DFT results

Formula  Symmetry  Case  lab value  Method  Result
Zr$_4$CAs$_4$(100) surface  I4/mmm  film 9.3 angstroms in thickness  -  PBEsol  VBM depth below vacuum 4.49 eV
ScTiN$_2$  R$\bar{3}$m  neutral scandium vacancy, 28-atom simulation cell  -  PBEsol  mean radial displacement of the defect's first coordination shell (positive outward) 0.082 Å; maximum host-atom displacement 0.084 Å
ZnSiAsBi  R3m  (11-20) surface, 8.3 Å film  -  PBEsol  VBM depth below vacuum 4.63 eV
rock-salt RbF  Fm-3m  -  band gap = 10.3 eV  PBE+D3(BJ)  calculated minimum direct energy gap 5.567 eV